Calculated properties

[r2SCAN+rVV10] stannous oxide (Pmn21, no. 31): volume = 19.0 Å³/atom [experiment: SnO (P4/nmm): volume 17.48 Å³/atom (diffraction)]
[PET-OMat-S (machine-learned potential)] CeIr3 (R-3m): volume = 18.1 Å³/atom [experiment: volume 17.65 Å³/atom (diffraction)]
[r2SCAN+rVV10] Sn3Ge5S4Se4 (Pm): volume = 23.7 Å³/atom
[r²SCAN] YInAlGaO6 (R3): volume = 10.7 Å³/atom